{"formula": "Co1 Si2(11-20) surface", "sg": "P-3m1", "case": "thickness t = 5.6 Å", "xc": "LDA", "electron work function [eV]": 4.9, "experimental value": "Co1 Si2 (Fm-3m): work function 4.62 eV (polycrystal)"}
{"formula": "ZrPtSn", "sg": "F-43m", "xc": "r2SCAN", "calculated largest gap near EF [eV]": 1.124, "calculated E_gap (HOMO-LUMO) [eV]": 1.124}
{"formula": "As2 Be1 Ge1(11-20) surface", "sg": "R3m", "case": "thickness t = 5.8 Å", "xc": "PET-MAD-S 1.6 (machine-learned potential)", "surface energy γ [J m⁻²]": 0.9}
{"formula": "1T-TaS2", "case": "two-dimensional crystal, 4 layers thick", "xc": "PBE+D3(BJ)", "energy of cleavage [J m⁻²]": 0.6}
{"formula": "Ge2 S1 Se1", "sg": "Pmc21", "case": "two-dimensional crystal, 2 layers thick", "xc": "HSE06@PBE", "remark": "doubtful", "ionization energy [eV]": 4.9, "experimental value": "Ge2 S1 Se1 (alloy, Pnma): ionisation energy 5.6 eV (XPS)"}
{"formula": "S2 Se2 Te1 Zn5(100) surface", "sg": "I-4m2", "case": "thickness t = 4.0 Å", "xc": "PET-OMat-S (machine-learned potential)", "surface energy γ [J m⁻²]": 0.2}
{"formula": "Ga2AlAsSb2", "sg": "Imm2", "case": "(100) surface, 4.3 Å film", "xc": "PET-MAD-S 1.6 (machine-learned potential)", "surface energy γ [J m⁻²]": 0.5}
{"formula": "tetragonal HfO2(100) surface", "case": "thickness t = 10.8 Å", "xc": "r2SCAN", "remark": "doubtful: it includes the strain energy of another functional's geometry", "surface energy γ [J m⁻²]": 1.3}
{"formula": "In3AlAs4", "sg": "Cm", "case": "(010) surface, 4.2 Å film", "xc": "LDA", "electron affinity χ [eV]": 3.9}
{"formula": "GeSi5", "sg": "Imm2", "xc": "LDA", "average volume per atom [A^3/atom]": 20}
{"formula": "B2CTe", "sg": "P3m1", "case": "sheet, 1 layer", "xc": "r2SCAN", "remark": "doubtful", "electron work function [eV]": 3.0}
{"formula": "Se1 Te1 Zn2", "sg": "R3m", "xc": "HSE06@PBE", "calculated energy gap [eV]": 1.4, "experimental value": "ZnSe0.5Te0.5 (alloy, F-43m): band gap 2.12 eV"}
{"formula": "In2SbAs", "sg": "P-4m2", "case": "Al substituting for In, 1 in 16", "xc": "HSE06", "calculated E_gap (HOMO-LUMO) [eV]": 0.057}
{"formula": "C1 N2 Nb2 Zr1(001) surface", "sg": "I4/mmm", "case": "thickness t = 6.7 Å", "xc": "MACE-MPA-0 (machine-learned potential)", "surface energy γ [J m⁻²]": 0.9}
{"formula": "C4 K1 La1", "sg": "C2", "case": "V_La⁰, 24-atom supercell", "xc": "r2SCAN", "calculated largest gap near EF [eV]": 2.409, "calculated E_gap (HOMO-LUMO) [eV]": 0.000}
{"formula": "Al3 Co1 Rh1 Ru1", "sg": "Amm2", "case": "V_Al⁰ (next to 2 Co, 4 Rh and 2 Ru), 24-atom supercell", "xc": "PBEsol", "density of electronic states g(E) within roughly 0.4 eV on either side of the Fermi level [states/eV per atom]": 0.590}
{"formula": "Al7 Ba1 Ca1 Ga1", "sg": "P2", "xc": "LDA", "remark": "doubtful: it includes the strain energy of another functional's geometry", "ΔE_mix vs. Cmmm BaCaAl8 and Cmmm BaCaGa8 [meV/atom]": 4.431}
{"formula": "Pd3Pt2NiSi2Ge", "sg": "Pm", "xc": "r2SCAN", "Ge–neighbour distance averaged over the 9 closest atoms [Å]": 2.630, "Si–neighbour distance averaged over the 9 closest atoms [Å]": 2.496}
{"formula": "Pd1 Se1 Te1", "sg": "P3m1", "case": "C_Se, 1 out of 9", "xc": "r²SCAN+rVV10", "remark": "doubtful: it includes the strain energy of another functional's geometry", "substitutional energy [eV]": 4.7}
{"formula": "SnGeSi4O12", "sg": "C2", "xc": "MACE-MPA-0+D3(BJ) (machine-learned potential)", "GH [GPa]": 33.28, "VRH-averaged elastic modulus E [GPa]": 78.30, "maximum phonon frequency at Γ (simulation cell) [cm-1]": 1069, "ΔE_mix vs. C2 SnSi2O6 and C2 GeSi2O6 [meV/atom]": 4.164, "polycrystalline Poisson's ratio ν (Hill average)": 0.176, "polycrystalline longitudinal sound velocity [km s⁻¹]": 5.012}
{"formula": "C2 Si2 Ti3 V1", "sg": "P3m1", "case": "v_C⁰ (next to 3 Ti and 3 V), 32-atom supercell", "xc": "r²SCAN+D3(BJ)-ATM", "remark": "doubtful: the average over energy may be far from the value at the Fermi level itself, and can even change the other way", "density of electronic states g(E) within roughly 0.4 eV on either side of the Fermi level [states/eV per atom]": 0.496}
{"formula": "N3 Sc2 V1(10-10) surface", "sg": "P-3m1", "case": "thickness t = 7.9 Å", "xc": "LDA", "electron work function [eV]": 3.2}
{"formula": "α-Co", "sg": "P63/mmc", "xc": "PBEsol", "net magnetization [μ_B/atom]": 1.6, "experimental value": "saturation moment per atom 1.715 μB (hcp, 0 K)"}
{"formula": "NaNO2", "sg": "Imm2", "case": "(010) surface, 10.8 Å film", "xc": "PBEsol+D3(BJ)", "remark": "doubtful: it includes the strain energy of another functional's geometry", "surface energy γ [J m⁻²]": 0.5}